* Cl6 Li1 Rb1 Te1 (space group P312, no. 149): PET-MAD-S 1.6 (machine-learned potential) (remark: without LO-TO splitting) ω_max(Γ) 304 cm-1
* 33R-SiC, -0.5% equibiaxial strain in (11-20): DFT (PBEsol) atomic volume 10 A^3/atom; vs experimental value: unstrained SiC (P3m1): volume = 10.33 Å³/atom (diffraction)
* wurtzite GaP (space group P63mc), +3% biaxial strain in the (11-20) plane: DFT (r2SCAN) unit cell dimension a 3.915 angstrom, lattice parameter c 6.525 angstrom, D_calc 3.947 g/cm3, average nearest-neighbour interatomic distance 2.378 angstrom, shortest P–neighbor distance in the first coordination shell 2.378 angstrom, longest P bond length in the first coordination shell 2.426 angstrom; vs experimental value: GaP (P63mc): a = 3.839, c = 6.34 Å (nanostructure, powder X-ray diffraction); unstrained GaP (F-43m): density = 4.1297 g/cm³ (single crystal, 300 K)
* O5 Ru1 W1 (space group Amm2, no. 38): optB86b-vdW+SOC theoretical band gap 0.0 eV
* Cs1 F3 Li2 (space group I4/mmm, no. 139): DFT (PBEsol) theoretical minimum direct energy gap 7.370 eV
* Mg3 O8 V2 (space group Cmce, no. 64), +1.5% equibiaxial strain in (100): DFT (r2SCAN) (remark: without LO-TO splitting) ω_max(Γ) 920 cm-1
* Ca1 Pd2 Sn1 (space group C2/m, no. 12): HISS atomic volume 21 A^3/atom
* Ge1 Mo1 Si3 V1 (space group Cm, no. 8), +4.5% equibiaxial strain in (100): DFT (PBEsol) lowest ω_opt(Γ) (< 0 if imaginary) 154.1 cm-1